* AlGa2In3N6 (space group #156): GFN1-xTB (tight binding) Hill shear modulus 36.62 GPa, Hill Young's modulus EH 96.24 GPa, elastic constant C11 136.0 GPa, elastic constant C12 59.92 GPa, elastic constant C13 55.38 GPa, elastic constant C33 164.5 GPa
* Sn3Cd2O8 (space group #12): MACE-MPA-0 (machine-learned potential) Hill shear modulus 35.20 GPa, Hill Young's modulus EH 94.97 GPa
* rock-salt gallium mononitride: PET-OMAD-S (machine-learned potential) Hill shear modulus 154.5 GPa, Hill Young's modulus EH 383.3 GPa, energy difference ΔE with respect to the wurtzite phase 430.0 meV/atom, Voigt-Reuss-Hill Poisson ratio ν_VRH 0.241, polycrystalline longitudinal elastic wave velocity vl 7.826 km s⁻¹, transverse wave speed cT in a polycrystalline solid 4.573 km s⁻¹ [experiment: GaN (P63mc): shear modulus 118 GPa, Young's modulus 308 GPa (single crystal), Poisson's ratio 0.18 (single crystal, 298 K), longitudinal speed of sound 7.799 km/s (single crystal, average of measured single-crystal elastic constants), transverse speed of sound 4.444 km/s (single crystal, average of measured single-crystal elastic constants)]
* ZnHg2Cd2Te5 (space group #44): Stillinger-Weber (force field) Hill shear modulus 17.42 GPa, Hill Young's modulus EH 46.22 GPa, Voigt-Reuss-Hill Poisson ratio ν_VRH 0.327, polycrystalline longitudinal elastic wave velocity vl 3.164 km s⁻¹, transverse wave speed cT in a polycrystalline solid 1.605 km s⁻¹, elastic-constant Debye temperature TD 167.6 K
* trigonal trimagnesium dibismuthide: BLYP+D3(BJ) Hill shear modulus 20.16 GPa, Hill Young's modulus EH 52.33 GPa, elastic constant C11 70.91 GPa, elastic constant C12 38.66 GPa, elastic constant C13 22.40 GPa, elastic constant C33 80.50 GPa [experiment: shear modulus 13.4 GPa (resonant ultrasound spectroscopy), Young's modulus 36 GPa (by resonant ultrasound spectroscopy)]
* Fe3Lu2Si5 (space group #72): PET-OMat-S (machine-learned potential) Hill shear modulus 101.1 GPa, Hill Young's modulus EH 250.0 GPa, Voigt-Reuss-Hill Poisson ratio ν_VRH 0.236, polycrystalline longitudinal elastic wave velocity vl 6.197 km s⁻¹, transverse wave speed cT in a polycrystalline solid 3.643 km s⁻¹, elastic-constant Debye temperature TD 494.8 K [experiment: Fe3Lu2Si5 (tetragonal Fe3Lu2Si5 type, P4/mnc): Debye temperature 408 K (ceramic, calorimetric, specific heat)]
* AlSc2N3 (space group #71): PBE Hill shear modulus 147.6 GPa, Hill Young's modulus EH 357.9 GPa
* Tl2Te5 (space group #87): PBEsol (remark: doubtful) Hill shear modulus 10.22 GPa, Hill Young's modulus EH 25.93 GPa, elastic constant C11 37.86 GPa, elastic constant C12 5.40 GPa, elastic constant C13 9.77 GPa, elastic constant C33 44.16 GPa
* PdCoSi2 (space group #26): PET-OMat-S (machine-learned potential) Hill shear modulus 79.69 GPa, Hill Young's modulus EH 206.2 GPa, Voigt-Reuss-Hill Poisson ratio ν_VRH 0.293, polycrystalline longitudinal elastic wave velocity vl 6.275 km s⁻¹, transverse wave speed cT in a polycrystalline solid 3.393 km s⁻¹, elastic-constant Debye temperature TD 476.0 K
* zinc tin nitride (space group #166), lattice fixed to that of ZnGeN2: PBEsol Hill shear modulus 154.7 GPa, Hill Young's modulus EH 407.2 GPa, elastic constant C11 639.4 GPa, elastic constant C12 278.7 GPa, elastic constant C13 233.3 GPa
* thallium monochloride (space group #225): PBE (remark: doubtful) Hill shear modulus 7.07 GPa, Hill Young's modulus EH 18.89 GPa, elastic constant C11 38.26 GPa, elastic constant C12 9.65 GPa, elastic constant C44 4.22 GPa, Voigt-Reuss-Hill Poisson ratio ν_VRH 0.336 [experiment: TlCl (CsCl type, Pm-3m): Poisson's ratio 0.324 (298 K, Hill average from single-crystal constants, ultrasonic pulse); TlCl (Pm-3m): shear modulus 9 GPa, Young's modulus 25 GPa]
* InGaAl6N8 (space group Pm): PET-MAD-S 1.6 (machine-learned potential) Hill shear modulus 112.7 GPa, Hill Young's modulus EH 282.4 GPa
* rubidium fluoride (space group #225), lattice fixed to that of CsF: MACE-MPA-0+D3(BJ) (machine-learned potential) Hill shear modulus 8.24 GPa, Hill Young's modulus EH 19.07 GPa, elastic constant C11 17.14 GPa, elastic constant C12 5.31 GPa, elastic constant C44 10.30 GPa, Voigt-Reuss-Hill Poisson ratio ν_VRH 0.157 [experiment: unstrained RbF (NaCl structure, Fm-3m): shear modulus 12.84 GPa (polycrystal, 298 K, Voigt-Reuss-Hill average of single-crystal constants, from single-crystal elastic constants), Young's modulus 33.35 GPa (polycrystal, 298 K, Voigt-Reuss-Hill average of single-crystal constants, from single-crystal elastic constants); unstrained RbF (rock salt, Fm-3m): Poisson's ratio 0.299 (295 K, Hill average of single-crystal constants, ultrasonic pulse)]
* SiGe (space group #166): rev-vdW-DF2 Hill shear modulus 54.87 GPa, Hill Young's modulus EH 131.7 GPa, elastic constant C11 153.6 GPa, elastic constant C12 37.59 GPa, elastic constant C13 28.62 GPa
* CdHgTe2 (space group #160): PET-OMat-S+D3(BJ) (machine-learned potential) Hill shear modulus 11.81 GPa, Hill Young's modulus EH 32.22 GPa, elastic constant C11 59.69 GPa, elastic constant C12 31.53 GPa, elastic constant C13 27.16 GPa, elastic constant C33 63.57 GPa
* InSbSeTe2 (space group #160): PBE+D3(BJ) Hill shear modulus 15.98 GPa, Hill Young's modulus EH 42.31 GPa, elastic constant C11 76.02 GPa, elastic constant C12 31.47 GPa, elastic constant C13 28.94 GPa, elastic constant C33 44.46 GPa
* AuSbSe2 (space group #160): MACE-MPA-0 (machine-learned potential) Hill shear modulus 7.03 GPa, Hill Young's modulus EH 18.27 GPa, elastic constant C11 53.52 GPa, elastic constant C12 31.50 GPa, elastic constant C13 4.10 GPa, elastic constant C33 9.40 GPa
* HfSnSi2O8 (space group P2): MACE-MPA-0+D3(BJ) (machine-learned potential) Hill shear modulus 76.41 GPa, Hill Young's modulus EH 202.4 GPa, Voigt-Reuss-Hill Poisson ratio ν_VRH 0.324, polycrystalline longitudinal elastic wave velocity vl 6.988 km s⁻¹, transverse wave speed cT in a polycrystalline solid 3.563 km s⁻¹, elastic-constant Debye temperature TD 533.4 K
* 4H-stannic selenide: PBE+D3(BJ) Hill shear modulus 20.37 GPa, Hill Young's modulus EH 50.86 GPa, elastic constant C11 102.0 GPa, elastic constant C12 29.16 GPa, elastic constant C13 16.47 GPa
* wurtzite cadmium(II) telluride (space group #186): PET-MAD-S 1.6+D3(BJ) (machine-learned potential) Hill shear modulus 12.85 GPa, Hill Young's modulus EH 34.82 GPa, elastic constant C11 58.42 GPa, elastic constant C12 32.96 GPa, elastic constant C13 27.52 GPa, elastic constant C33 67.16 GPa [experiment: CdTe (F-43m): shear modulus 13.9 GPa (polycrystal); CdTe (zincblende, F-43m): Young's modulus 37 GPa]
* boron nitride (space group #187): r2SCAN+rVV10 Hill shear modulus 101.4 GPa, Hill Young's modulus EH 247.0 GPa, elastic constant C11 931.2 GPa, elastic constant C12 205.6 GPa, elastic constant C13 -0.96 GPa [experiment: BN (cubic, F-43m): shear modulus 409 GPa (isotropic average); BN (hexagonal, P63/mmc): Young's modulus 85.495 GPa (ceramic, 298 K, hot-pressed, parallel to pressing)]
* antiperovskite Sr3SnO (space group Pm-3m): PBEsol Hill shear modulus 39.30 GPa, Hill Young's modulus EH 92.98 GPa, elastic constant C11 97.38 GPa, elastic constant C12 24.62 GPa, elastic constant C44 41.38 GPa
* titanium(III) nitride (space group #225), lattice fixed to that of TiC: MACE-MPA-0 (machine-learned potential) Hill shear modulus 137.4 GPa, Hill Young's modulus EH 336.0 GPa, elastic constant C11 411.6 GPa, elastic constant C12 97.41 GPa, elastic constant C44 125.6 GPa, Voigt-Reuss-Hill Poisson ratio ν_VRH 0.223 [experiment: unstrained TiN (Fm-3m): Young's modulus 450 GPa (298 K), Poisson's ratio 0.25; unstrained TiN (cubic, Fm-3m): shear modulus 192 GPa, C11 625 GPa, C12 171 GPa, C44 163 GPa]
* δ-niobium(III) nitride: PET-MAD-S 1.6 (machine-learned potential) Hill shear modulus 74.48 GPa, Hill Young's modulus EH 203.3 GPa, elastic constant C11 557.9 GPa, elastic constant C12 96.30 GPa, elastic constant C44 26.36 GPa, Voigt-Reuss-Hill Poisson ratio ν_VRH 0.365 [experiment: shear modulus 165 GPa (Voigt average of elastic constants measured by neutron scattering), Young's modulus 400 GPa (sound velocity), C11 608 GPa (295 K, neutron scattering), C12 134 GPa (295 K, neutron scattering), C44 117 GPa (295 K, neutron scattering), Poisson's ratio 0.26 (sound velocity)]
* GaInAs2N4 (space group #156): PET-OMAD-S (machine-learned potential) Hill shear modulus 15.19 GPa, Hill Young's modulus EH 43.78 GPa, elastic constant C11 164.4 GPa, elastic constant C12 161.6 GPa, elastic constant C13 74.10 GPa, elastic constant C33 181.9 GPa
* SnSi9 (space group #119), lattice fixed to that of GeSi9: PBE Hill shear modulus 55.88 GPa, Hill Young's modulus EH 141.2 GPa, elastic constant C11 181.2 GPa, elastic constant C12 46.33 GPa, elastic constant C13 71.28 GPa
* Mn3CoNi4 (space group Cmmm): MEAM (force field) (remark: doubtful: it relaxed to a cell whose proportions differ from the given one's by over 8%) Hill shear modulus 64.67 GPa, Hill Young's modulus EH 172.2 GPa
* TaSi3C2Ge2 (space group Cm): PET-OMAD-S (machine-learned potential) Hill shear modulus 78.60 GPa, Hill Young's modulus EH 199.0 GPa, Voigt-Reuss-Hill Poisson ratio ν_VRH 0.266, polycrystalline longitudinal elastic wave velocity vl 6.223 km s⁻¹, transverse wave speed cT in a polycrystalline solid 3.514 km s⁻¹, elastic-constant Debye temperature TD 480.9 K
* V2Hf2GeSi (space group #99): PET-OMat-S (machine-learned potential) Hill shear modulus 62.37 GPa, Hill Young's modulus EH 165.3 GPa, elastic constant C11 194.1 GPa, elastic constant C12 175.1 GPa, elastic constant C13 94.73 GPa, elastic constant C33 301.6 GPa
* TiTa2CN2 (space group #38): PET-MAD-S 1.6 (machine-learned potential) Hill shear modulus 156.6 GPa, Hill Young's modulus EH 394.1 GPa
* VLaBa2O6 (space group #87): PET-OMat-S (machine-learned potential) Hill shear modulus 36.51 GPa, Hill Young's modulus EH 99.63 GPa, elastic constant C11 180.0 GPa, elastic constant C12 94.17 GPa, elastic constant C13 81.57 GPa, elastic constant C33 233.1 GPa
* Ca2Pb3Ga3 (space group P-4m2): PET-MAD-S 1.6 (machine-learned potential) Hill shear modulus 9.54 GPa, Hill Young's modulus EH 26.55 GPa, elastic constant C11 47.04 GPa, elastic constant C12 43.36 GPa, elastic constant C13 31.03 GPa, elastic constant C33 61.64 GPa